revPBE predicts that Fe2PtPd [Pmmm] has a net spin moment of 1.64 μB per atom.
DFT (PBE) gives YFeS3 [Pm-3m] a net spin moment of 0.53 μB per atom.
HSE06 hybrid DFT gives a sheet of V2SbPSe6 a net spin moment of 0.40 μB per atom.
WC predicts that MgCdNiO3 [Cmcm] has a net spin moment of 0.26 μB per atom.
DFT-LDA predicts that Cr4OS3Cl4 [Pmm2] (on the lattice of Cr4OS3Br4) has a net spin moment of 1.00 μB per atom.
DFT-LDA predicts that Cr2CN [P4/mmm] has a net spin moment of 0.00 μB per atom.
DFT (PBEsol) gives FeCoO2 [P-3m1] a net spin moment of 1.70 μB per atom.
DFT (PBEsol) predicts that Cr3Hf2ZrN6 [Amm2] has a net spin moment of 0.64 μB per atom.
DFT-LDA predicts that CoAg2Al [P3m1] (remark: doubtful) has a net spin moment of 0.28 μB per atom.
DFT (PBEsol) predicts that Sr2MnVO6 [Fm-3m] (remark: doubtful) has a net spin moment of 0.20 μB per atom.
SCAN gives KTiOSe [Pmm2] (+1.5% biaxial strain in the (100) plane, other dimensions held) a net spin moment of 0.25 μB per atom.
PBE+U predicts that ilmenite NiTiO3 [R-3] (+2.4% uniaxial strain along [1-100], other dimensions held) has a net spin moment of 0.40 μB per atom. Experiment gives unstrained NiTiO3 (R-3) a saturation moment per atom of 0.446 μB (in a saturating field, 1.5 K, pulsed-field magnetisation).
PW91 predicts that Sr2TiMnO6 [P4/mmm] (remark: not the ground state) has a net spin moment of 0.30 μB per atom.
r2SCAN meta-GGA gives CsRb3V2F12 [P-4m2] a net spin moment of 0.11 μB per atom.
r2SCAN meta-GGA gives TiCoGe [P-62m] a net spin moment of 0.16 μB per atom.
LDA+U gives CdMnTi2O6 [R3] (+3.6% shear strain between [11-20] and [0001]) a net spin moment of 0.50 μB per atom.